DFT results

With GFN1-xTB (tight binding), we obtain for MoWSeS$_3$ [P3m1] a bulk modulus of 57 GPa.

Calculations on Hf4CN3 [Pm-3m] with CHGNet 0.3.0 (machine-learned potential) yield a bulk modulus of 258 GPa.

Calculations on NiCoBaAs$_2$ [I-4m2] with PET-OMat-S (machine-learned potential) yield a bulk modulus of 64 GPa.

With PBEsol, we obtain for Cu$_2$AgPt [Pmm2] a bulk modulus of 175 GPa.

With MACE-MPA-0+D3(BJ) (machine-learned potential), we obtain for Cd$_3$ZnSe$_4$ [I-42m] (remark: doubtful: it relaxed to a cell whose proportions differ from the given one's by over 8%) a bulk modulus of 21 GPa.

With PBEsol, we obtain for InAl$_3$B$_2$N$_6$ [P1] a bulk modulus of 232 GPa.

Calculations on SnHf$_2$S$_6$ [C2/m] with optB88-vdW yield a bulk modulus of 38 GPa.

Calculations on Bi$_2$Sb$_2$STe$_2$Se$_3$ [Pm] with PET-OMAD-S+D3(BJ) (machine-learned potential) yield a bulk modulus of 45 GPa.

With PBEsol, we obtain for Al$_3$In$_2$P$_2$As$_3$ [R3m] a bulk modulus of 70 GPa.

Calculations on MgSn5O6 [Pmm2] with MACE-MPA-0+D3(BJ) (machine-learned potential) yield a bulk modulus of 51 GPa.

Calculations on CaSbAsO$_6$ [P312] with MACE-MPA-0+D3(BJ) (machine-learned potential) yield a bulk modulus of 119 GPa.

Calculations on Mg4AlIn3 [R-3m] with PBEsol yield a bulk modulus of 48 GPa.

Calculations on AlAs6GaIn4 [Cm] with SevenNet-l3i5 (machine-learned potential) yield a bulk modulus of 54 GPa.

Calculations on AlScGa$_4$N$_6$ [Cm] with r2SCAN+D3(BJ) yield a bulk modulus of 191 GPa.

With optB88-vdW, we obtain for Cd$_4$TeSe$_3$ [P-43m] a bulk modulus of 44 GPa.

With PBEsol, we obtain for Ga$_4$Sb$_3$As [P-43m] a bulk modulus of 55 GPa.

With PET-MAD-S 1.6 (machine-learned potential), we obtain for WNb [Pm-3m] a bulk modulus of 163 GPa.

Calculations on Li3AgPd2H4 [Amm2] with PET-MAD-S 1.6 (machine-learned potential) yield a bulk modulus of 54 GPa.

Calculations on Ni4Bi3AsP4 [P1] with PET-OMat-S (machine-learned potential) yield a bulk modulus of 98 GPa.

Calculations on In$_3$Sc$_3$Y$_2$N$_8$ [Pmm2] with PET-OMat-S (machine-learned potential) yield a bulk modulus of 166 GPa.

With PBE, we obtain for InScYN$_3$ [Imm2] a bulk modulus of 167 GPa.

Calculations on Ti$_2$ZrHfO$_8$ [Pm] with PBEsol yield a bulk modulus of 44 GPa.

Calculations on Sn$_4$Ge$_9$Si$_3$ [P3m1] with GFN1-xTB (tight binding) yield a bulk modulus of 63 GPa.

Calculations on Al [Fm-3m] with MACE-MPA-0 (machine-learned potential) yield a bulk modulus of 82 GPa. Measurements on Al (Fm-3m) find a bulk modulus of 77 GPa (polycrystal, rolled).

With PBEsol, we obtain for Si$_3$Ge [P-4m2] a bulk modulus of 88 GPa.

With PBE, we obtain for zinc-blende CdSe [F-43m] a bulk modulus of 46 GPa. Experiment gives CdSe (wurtzite, P63mc) a bulk modulus of 53 GPa.

Calculations on SnTiSrBaO$_6$ [I-4] with r²SCAN yield a bulk modulus of 171 GPa.

Calculations on In3Ga3P3Sb2As [Cm] with PET-OMAD-S (machine-learned potential) yield a bulk modulus of 57 GPa.

With PBE, we obtain for AlGaSb$_2$ [Cm] a bulk modulus of 47 GPa.

With PET-OMat-S (machine-learned potential), we obtain for Al2Ga4P3As3 [P1] a bulk modulus of 69 GPa.

With LDA, we obtain for SeS [P4/mmm] a bulk modulus of 93 GPa.

Calculations on AlN [P-6m2] with rVV10 yield a bulk modulus of 91 GPa. When AlN (wurtzite, P63mc) is measured, the bulk modulus is 220 GPa.